DFT results

In3GaSe4 [P3m1] (-1% biaxial strain in the (0001) plane) was studied in PBE+D3(BJ), where its ε_zz (z normal to the (0001) plane) equals 0.600 %.
Co9S8 [Fm-3m, #225] (-2% (001) biaxial strain) was studied in PBEsol, where its calculated VBM–CBM gap equals 0.00 eV. In experiments on unstrained Co9S8 (Fm-3m), the band gap is 0 eV (metallic, no gap).
Within PBE+D3(BJ), ZnSn2CuO4 [P4/nmm, #129] (in the CdSn2ZnO4 lattice) (remark: doubtful) is found to have a magnetic moment of 0.04 μ_B/atom.
A nanosheet of Bi2Te3 was studied in HSE06, where its ionization potential (IP) equals 5.82 eV.
HfSSe [P3m1, #156] (uniaxial strain ∥ [0001]: -1.5%) was studied in MACE-MPA-0+D3(BJ) (machine-learned potential), where its min. optical phonon freq. at Γ (imag. as negative) equals 128.3 1/cm.
ZrGeSi4O12 [C2, #5] was studied in MACE-MPA-0+D3(BJ) (machine-learned potential), where its bulk modulus K equals 34 GPa.
Within PET-MAD-S 1.6 (machine-learned potential), Ga2InN3 [Immm] is found to have a formation energy of -0.05 eV per atom.
Within RPBE, anatase (TiO2) (remark: without LO-TO splitting) is found to have a highest optical phonon frequency at Γ of 588 1/cm. Experimentally, it has a highest zone-centre phonon of 639 cm⁻¹ (anatase, powder, Raman).